{"compound": "tetrataenite (NiFe)", "system": "+3.6% shear strain between [001] and [100]", "method": "MS1", "density of states N(E) averaged over approximately EF ± 0.2 eV [states/eV per atom]": 0.600, "average vF [10⁵ m/s]": 5.102, "electron spin polarization in an energy window around EF [%]": -48.81, "maximum local spin moment [μB]": 2.792, "energy relative to the unstrained structure [meV/atom]": 4.601, "shear stress [GPa]": 3.857, "observed": "unstrained Fe0.5Ni0.5 (alloy, Fm-3m): ordered moment = 2.6 μB (for Fe, neutron diffraction and magnetometry)"}
{"compound": "ordered Mg0.5Cd0.5S0.5Se0.5", "space_group": "P3m1, #156", "system": "-1.5% biaxial strain in the (0001) plane", "method": "PBEsol+D3", "V/N [A^3/atom]": 24}
{"compound": "MgZn6Te7", "space_group": "R3m, #160", "method": "GGA-PBEsol", "electron effective mass [m_0]": 0.09}
{"compound": "Y2ScAlS6", "space_group": "R3, #146", "method": "r²SCAN", "V/N [A^3/atom]": 22}
{"compound": "ilmenite-type zinc metatitanate", "space_group": "R-3, #148", "system": "+1.5% uniaxial strain along [0001]", "method": "GGA-PBEsol", "remark": "without LO-TO splitting", "highest Γ-point phonon frequency [cm⁻¹]": 686}
{"compound": "TiVMo2N2", "space_group": "Imm2", "method": "r²SCAN", "room-temperature resistivity [micro-ohm cm]": 31}
{"compound": "VNb3C2P2", "space_group": "P3m1, #156", "method": "BEEF-vdW", "remark": "doubtful: it includes the strain energy of another functional's geometry", "formation energy [eV/atom]": -0.8}
{"compound": "MgZnCdSSe2", "space_group": "Cc, #9", "method": "GGA-PBEsol", "V/N [A^3/atom]": 24}
{"compound": "NiCu2", "space_group": "P-3m1, #164", "system": "+2.25% uniaxial strain along [11-20]", "method": "HSE", "remark": "without LO-TO splitting", "highest Γ-point phonon frequency [cm⁻¹]": 248}
{"compound": "ZnGe", "space_group": "Cm, #8", "method": "r²SCAN", "theoretical density [g cm⁻³]": 5.848, "⟨dNN⟩ [Å]": 2.488, "unit-cell parameter a [Å]": 8.268, "b [Å]": 2.695, "c-axis length [Å]": 8.137, "angle β between the conventional lattice vectors a and c [degrees]": 120.1}
{"compound": "Ruddlesden-Popper Ba2ZrO4", "space_group": "I4/mmm", "system": "-1.5% biaxial strain in the (001) plane", "method": "GW (G0W0@r2SCAN)", "theoretical Eg (direct) [eV]": 4.975}
{"compound": "ScTi2Al4", "space_group": "I4/mmm, #139", "method": "PET-OMAD-S (machine-learned potential)", "formation energy [eV/atom]": -0.4}
{"compound": "CsKPdH2", "space_group": "I4mm", "method": "r²SCAN", "theoretical density [g cm⁻³]": 3.778, "⟨dNN⟩ [Å]": 2.222, "unit-cell parameter a [Å]": 4.301, "c-axis length [Å]": 13.33, "mean distance between the cesium site and the 5 closest atoms [Å]": 3.045}
{"compound": "ordered BeS0.5Se0.5", "space_group": "I-42d, #122", "method": "GGA-PBEsol", "n_avg (long-wavelength limit, mean over directions)": 2.408, "signed birefringence (nε − nω)": 0.001}
{"compound": "LaNi3ZnAl", "space_group": "P2/m, #10", "method": "MACE-MPA-0 (machine-learned potential)", "frequency of the lowest Γ-point optical mode (negative values denote imaginary frequencies) [cm⁻¹]": 77.38}
{"compound": "Zr2TiAg", "space_group": "P4/mmm", "system": "on the lattice of Zr2TiCu", "method": "WC", "remark": "doubtful", "average vF [10⁵ m/s]": 3.069}
{"compound": "CsCl-type MgLa", "method": "DFT-LDA", "theoretical bandgap energy [eV]": 0.0, "observed": "band gap = 0 eV (a metal, no gap)"}
{"compound": "cubic boron arsenide", "system": "-1.5% uniaxial strain along [001]", "method": "r2SCAN+D3(BJ)-ATM", "energy relative to the unstrained structure [meV/atom]": 2.552, "uniaxial stress σ (positive in tension) [GPa]": -3.999}
{"compound": "Li2CdSnSe2Te2", "space_group": "C2, #5", "method": "HSE", "V/N [A^3/atom]": 29}
{"compound": "H6O2ICl", "space_group": "R3m, #160", "system": "-1% biaxial strain in the (0001) plane", "method": "HSE06+D3", "unit-cell parameter a [Å]": 4.907, "theoretical density [g cm⁻³]": 2.308, "⟨dNN⟩ [Å]": 1.231, "shortest bond length from I to its first coordination sphere [Å]": 2.264, "d_max from I to its first coordination shell [Å]": 2.264, "(0001) out-of-plane strain [%]": 1.675}
{"compound": "Zr8Fe3Ge", "space_group": "P422, #89", "method": "r2SCAN+rVV10", "net magnetization [Bohr magnetons per atom]": 0.3}
{"compound": "AuAg4In", "space_group": "P3m1, #156", "method": "r²SCAN", "phonon-limited in-plane resistivity ρab at room temperature [micro-ohm cm]": 6.130, "c-axis resistivity due to electron-phonon scattering at room temperature [micro-ohm cm]": 6.508, "electron-phonon mass enhancement parameter λ": 0.300, "electronic MFP λe (T = 300 K) [nm]": 18.02}
{"compound": "ordered Mg0.5Zn0.5O", "space_group": "P3m1, #156", "system": "-1% biaxial strain in the (0001) plane", "method": "HSE", "theoretical Eg (direct) [eV]": 3.342, "observed": "Mg0.5Zn0.5O (alloy, P63mc): band gap = 4.5 eV (film)"}
{"compound": "Li3ClI2", "space_group": "Imm2, #44", "method": "r2SCAN+SOC", "V/N [A^3/atom]": 28}